Simulation summary

PW91 predicts that Pb6SnS7 in R-3 (remark: doubtful: the gap is so narrow that the bands may be crossed or inverted) has a calculated minimum direct band gap of 0.116 eV.
PW91 predicts that ordered AlP0.5As0.5 in Cm has a calculated minimum direct band gap of 1.740 eV.
HSE03 gives iridium disulphide (IrS2) in Pnma a calculated minimum direct band gap of 1.005 eV. Experiment gives it an optical gap of 0.9 eV (orthorhombic, polycrystal, p-type).
LAK predicts that KSrCO3F in P-6m2 ((11-20) biaxial strain, ε∥ = +3%, ε⊥ = 0) has a calculated minimum direct band gap of 4.035 eV. Measurements on unstrained KSrCO3F (P-6m2) find an optical gap of 6.36 eV (single crystal, UV transmission cut-off wavelength).
DFT (LDA) gives ditantalum pentoxide (Ta2O5) in Cmmm (-2.4% uniaxial deformation along [001]) a calculated minimum direct band gap of 2.490 eV. Experimentally, unstrained Ta2O5 (Amm2) has a band gap of 4.0 eV (powder, diffuse reflectance).
PBE0 gives zinc monoselenide (ZnSe) a calculated minimum direct band gap of 2.847 eV. Experimentally, it has a band gap of 2.7 eV (bulk).
DFT-PBE predicts that Mg2CrSO8 in Amm2 has a calculated minimum direct band gap of 2.616 eV.
DFT-PBE gives zirconium(IV) oxide (ZrO2) in Pca2_1 (+0.5% (001) biaxial strain) a calculated minimum direct band gap of 3.897 eV. As measured, unstrained ZrO2 (monoclinic, P21/c) has a smallest direct gap of 5.3 eV (electron energy loss spectroscopy).
HSEsol gives ordered Cd0.8Zn0.2Se0.8Te0.2 in R3m (+2% uniaxial deformation along [0001]) a calculated minimum direct band gap of 0.491 eV.
LDA (VWN) predicts that AgInClBr in Amm2 (-1.5% uniaxial deformation along [100]) has a calculated minimum direct band gap of 1.643 eV.
GW (G0W0 from PBE) predicts that Ga2AlN3 in P3m1 has a calculated minimum direct band gap of 3.609 eV. When Ga2AlN3 (alloy, P63mc) is measured, the band gap is 4.09 eV (film, photoluminescence peak).
DFT-r2SCAN gives CdZn2Se3 in P3m1 (+0.5% uniaxial deformation along [11-20]) a calculated minimum direct band gap of 1.316 eV.
HSE06@PBE predicts that Na5Sb5P6H2 in Cm (+3% [100]/[010] shear strain) has a calculated minimum direct band gap of 1.204 eV.
r2SCAN0 predicts that PbCdPF in P4/nmm has a calculated minimum direct band gap of 2.385 eV.
DFT-r2SCAN gives tin(IV) oxide (SnO2) in P3_121 a calculated minimum direct band gap of 2.375 eV. As measured, SnO2 (P42/mnm) has a band gap of 3.6 eV (bulk).
LDA (VWN) gives ordered W0.5Mo0.5S2 in P-6m2 a calculated minimum direct band gap of 1.511 eV. In experiments on W0.5Mo0.5S2 (alloy, 2H, P63/mmc), the smallest direct gap is 1.94 eV (80 K, reflectance spectroscopy).
B3LYP gives LiCaAlF6 in P-31c a calculated minimum direct band gap of 10.16 eV. When LiCaAlF6 (P-31c) is measured, the band gap is 12.65 eV (Li2ZrF6 type).
PBE0@PBE predicts that Pb2HfZrO6 in Fm-3m has a calculated minimum direct band gap of 4.187 eV.
HSEsol predicts that cubic strontium difluoride (+1% (110) biaxial strain) has a calculated minimum direct band gap of 8.998 eV.
HSE06@PBE gives Ga2B3P5 in Imm2 (+1.2% uniaxial deformation along [001]) a calculated minimum direct band gap of 1.515 eV.
DFT (LDA) gives AlGaO3 in R3c (+1% uniaxial strain along [0001], other dimensions held) a calculated minimum direct band gap of 4.164 eV. Measurements on AlGaO3 (alloy, R-3c) find a band gap of 6.45 eV (film, XPS energy-loss onset).
PBE0 predicts that hexagonal InGaO3 has a calculated minimum direct band gap of 4.202 eV. As measured, InGaO3 (β-Ga2O3 type, C2/m) has a band gap of 3.3 eV (approximate).
mBJ predicts that ordered AlP0.4As0.6 in R3m has a calculated minimum direct band gap of 2.903 eV.
DFT-r2SCAN gives an atomically thin sheet of zirconium disulphide (ZrS2) (uniaxial Δa/a0 = +0.75%, with a the shortest lattice vector) a calculated minimum direct band gap of 1.986 eV.
GW (G0W0 from PBE) gives ordered In0.75Ga0.25P in P-4m2 a calculated minimum direct band gap of 1.057 eV. In the lab, In0.75Ga0.25P (P63mc) shows a band gap of 1.6 eV (nanostructure, 10 K, photoluminescence assigned to band-to-band emission).
rSCAN gives sodium metaniobate (NaNbO3) in R3m a calculated minimum direct band gap of 3.842 eV. In experiments on NaNbO3 (Pbcm), the smallest direct gap is 4.45 eV (295 K, spectroscopic ellipsometry).
DFT-PBEsol predicts that Mg2GaIn3O8 in R-3m has a calculated minimum direct band gap of 1.959 eV.
GW (G0W0 from PBE) gives 2H-CuAlO2 in P63/mmc a calculated minimum direct band gap of 3.735 eV.
GW (G0W0 from PBE) predicts that ordered K0.5Na0.5Cl in R-3m has a calculated minimum direct band gap of 7.753 eV.
GW (G0W0 from PBEsol) predicts that ordered CuIn0.5Ga0.5O2 in P2/m (-3% uniaxial deformation along [100]) has a calculated minimum direct band gap of 1.872 eV.
PBE0 predicts that tetragonal lead(II) titanate (+2% (001) biaxial strain) has a calculated minimum direct band gap of 3.863 eV.
DFT-PBE gives RbFeTe2 in C2/c (+0.75% (100) biaxial strain) a calculated minimum direct band gap of 0.489 eV.